Formula, Symmetry, Theory, Result, experiment
petzite Ag3AuTe2, -, HSE06 hybrid DFT, theoretical E_g 0.6 eV, "band gap 0.58 eV (cubic petzite, powder, 300 K, UV-Vis-NIR diffuse reflectance)"
AgCrSnSe2S2, "Imm2, No. 44", r2SCAN meta-GGA, bulk modulus B_0 70 GPa, -
SrCaPt2Ga2, "P-3m1, No. 164", r2SCAN meta-GGA, Ca quadrupolar coupling constant C_Q (absolute value) 1.15 MHz; highest-frequency Ca NQR line 0.247 MHz; principal component of the electric field gradient at the gallium site 14.6 ×10²¹ V/m²; electric field gradient asymmetry η at the gallium nucleus 0.00; Ga quadrupolar coupling constant C_Q (absolute value) 60.2 MHz; highest-frequency Ga NQR line 30.1 MHz, -
Rb2MnU3O11, R-3c, r2SCAN+U shifted to the HSE06 gap, long-wavelength refractive index 2.14; optical permittivity ε_opt 4.56; 589 nm refractive index 2.24; zero-frequency electronic birefringence Δn(0) 0.027; refractive-index anisotropy at 589 nm 0.028; Abbe number 13, -